First-principles data

When the (10-10) surface of wurtzite GaN (P63mc) (11.2 Å film) is calculated with PBE+D3, the theoretical energy band gap is 1.49 eV. In the lab, bulk GaN (hexagonal, P63mc) shows a band gap of 3.5 eV (0 K).
When the (100) face of ordered Sn$_{0.5}$Si$_{0.5}$O$_2$ (Pmn2$_1$) (7.4 Å film) is calculated with r²SCAN, the theoretical energy band gap is 1.07 eV.
We ran HSE06@PBE on the (10-10) surface of ZrSiC2 (P63mc) (14.3 Å film) and found that its theoretical energy band gap is 0.70 eV.
When Li2TaNbO6 (R3) is calculated with r²SCAN, the theoretical energy band gap is 3.85 eV.
When ordered YTa$_{0.5}$Nb$_{0.5}$O$_4$ (P$\bar{1}$) is calculated with PBEsol, the theoretical energy band gap is 2.17 eV.
When the (10$\bar{1}$0) face of aluminum nitride (16.2 Å film) is calculated with HSE06@PBE, the theoretical energy band gap is 4.00 eV. Experimentally, bulk AlN (P63mc) has a band gap of 6.1 eV (direct).
We ran HSE03 on an isolated sheet of BiSbTe$_3$ (C2/m) (2 layers) and found that its theoretical energy band gap is 0.62 eV.
We ran PBE0@PBE on an isolated sheet of ordered Hf$_{0.5}$Zr$_{0.5}$Se$_2$ (C2/m) (3 layers) (remark: doubtful: the step to a band edge, which was taken from another method's bands, may not hold here) and found that its theoretical energy band gap is 1.67 eV.
When a (0001) surface slab of Ba$_3$GaN$_3$ (about 8 Å thick (on the ordered crystal's own axes), with Al for the outermost Ga) is calculated with PBE, the theoretical energy band gap is 0.63 eV.
When Ge2SSe (P21/m) is calculated with HSE06@PBE, the theoretical energy band gap is 1.42 eV. Experimentally, Ge2SSe (alloy, Pnma) has a band gap of 1.38 eV (polarised absorption and photoreflectance).
When rhombohedral molybdenum disulphide is calculated with LDA, the theoretical energy band gap is 0.64 eV.
When the (11$\bar{2}$0) face of HfSiC$_2$ (R3m) (9.9 Å film) is calculated with PBE0@PBE, the theoretical energy band gap is 2.19 eV.
When a (10$\bar{1}$0) surface slab of aluminum (about 7 Å thick, with Ag for the outermost Al) is calculated with PW91, the theoretical energy band gap is 0.00 eV.
When the (11$\bar{2}$0) face of Hf$_2$Zr$_2$CN$_3$ (P$\bar{3}$m1) (7.9 Å film) is calculated with PBEsol, the theoretical energy band gap is 0.00 eV.
When Sn2F3I (Cmcm) is calculated with HSE06@PBE, the theoretical energy band gap is 2.95 eV.
When an isolated sheet of Hf$_3$Se$_5$Te (R3) (2 layers) is calculated with HSE06@PBE, the theoretical energy band gap is 0.92 eV.
When the (010) surface of InScN2 (Cm) (8.9 Å film) is calculated with PBE0, the theoretical energy band gap is 2.93 eV.
When the (010) face of B$_2$NAs (C2/m) (6.6 Å film) is calculated with PBE+D3(BJ), the theoretical energy band gap is 0.30 eV.
We ran LDA on Al4AsP3 (P63mc) and found that its theoretical energy band gap is 1.60 eV.
When Sn$_3$S$_2$Se$_4$ (C2/m) is calculated with PBE+D3(BJ), the theoretical energy band gap is 0.64 eV.
When the (100) surface of α-TiO (C2/m) (7.9 Å film) is calculated with r²SCAN, the theoretical energy band gap is 0.00 eV.
When the (110) face of zinc-blende Si$_{0.5}$Sn$_{0.5}$ (6.4 Å film, hydrogen-capped) is calculated with HSE06@PBE, the theoretical energy band gap is 2.04 eV.
When the (11-20) surface of LiInO2 (R-3m) (9.5 Å film) is calculated with r²SCAN, the theoretical energy band gap is 2.02 eV. Experiment gives bulk LiInO2 (tetragonal, I41/amd) a band gap of 4.0 eV (powder, UV-vis diffuse reflectance).
We ran HSE06@PBE on Mg$_2$CdHg$_3$S$_6$ (Cm) and found that its theoretical energy band gap is 1.53 eV.